Simulation summary

| formula | space group | experiment | functional | result |
|---|---|---|---|---|
| orthorhombic Al3As2Sb | Imm2 | - | DFT-LDA | shear modulus (VRH average) 38.69 GPa; polycrystalline Young's modulus (Hill) 97.40 GPa |
| Ti2ZrMoS8 | C2/m | - | MACE-MPA-0 (machine-learned potential) | shear modulus (VRH average) 23.89 GPa; polycrystalline Young's modulus (Hill) 61.20 GPa |
| monoclinic B3P2As | Cm | - | MACE-MPA-0 (machine-learned potential) | shear modulus (VRH average) 96.15 GPa; polycrystalline Young's modulus (Hill) 240.6 GPa; ν_VRH 0.251; Vickers hardness (empirical model) 14.52 GPa; polycrystalline longitudinal elastic wave velocity vl 8.780 km s⁻¹; aggregate shear-wave velocity VS 5.063 km s⁻¹ |
| cubic V | Im-3m | shear modulus 48.1 GPa (ultrasonic), Young's modulus 130 GPa (293 K), C11 228 GPa (single crystal), C12 119 GPa (single crystal, 300 K), C44 43 GPa (bcc), Poisson's ratio 0.36 (commercial-purity metal) | PET-OMat-S (machine-learned potential) | shear modulus (VRH average) 11.83 GPa; polycrystalline Young's modulus (Hill) 34.66 GPa; C11 236.1 GPa; C12 130.8 GPa; C44 1.16 GPa; ν_VRH 0.465 |
| cubic CsLiMoO4 | F-43m | - | r2SCAN meta-GGA | shear modulus (VRH average) 13.74 GPa; polycrystalline Young's modulus (Hill) 36.64 GPa; C11 47.07 GPa; C12 31.42 GPa; C44 20.02 GPa |
| rhombohedral Mg6PAs3 | R-3m | - | SevenNet-0 (machine-learned potential) | shear modulus (VRH average) 29.93 GPa; polycrystalline Young's modulus (Hill) 76.11 GPa; C11 94.12 GPa; C12 34.58 GPa; C13 34.49 GPa; C33 104.8 GPa |
| trigonal Zn2NI | P3m1 | - | PBE+D3(BJ) | shear modulus (VRH average) 14.55 GPa; polycrystalline Young's modulus (Hill) 39.57 GPa; C11 128.0 GPa; C12 41.21 GPa; C13 13.35 GPa |
| trigonal TaWGe | P3m1 | - | PET-OMAD-S (machine-learned potential) | shear modulus (VRH average) 59.41 GPa; polycrystalline Young's modulus (Hill) 159.1 GPa; C11 236.0 GPa; C12 101.6 GPa; C13 133.2 GPa; C33 291.0 GPa |
| tetragonal BaSnO2Se | P4/mmm | - | MACE-MPA-0 (machine-learned potential) | shear modulus (VRH average) 42.56 GPa; polycrystalline Young's modulus (Hill) 107.3 GPa; C11 147.3 GPa; C12 76.92 GPa; C13 26.26 GPa; C33 129.8 GPa |
| rhombohedral PbSi5N8 | R-3m | - | GFN1-xTB (tight binding) | shear modulus (VRH average) 157.1 GPa; polycrystalline Young's modulus (Hill) 377.1 GPa; C11 422.1 GPa; C12 97.27 GPa; C13 106.4 GPa |
| orthorhombic ZrVSiGe | Pmm2 | - | PET-OMat-S (machine-learned potential) | shear modulus (VRH average) 48.60 GPa; polycrystalline Young's modulus (Hill) 128.2 GPa; ν_VRH 0.319; polycrystalline longitudinal elastic wave velocity vl 5.503 km s⁻¹; aggregate shear-wave velocity VS 2.836 km s⁻¹; θD from elastic constants 370.0 K |
| Mg2SSe | R3m | - | PBE+D3 | shear modulus (VRH average) 17.19 GPa; polycrystalline Young's modulus (Hill) 46.56 GPa; C11 82.48 GPa; C12 41.86 GPa; C13 35.99 GPa |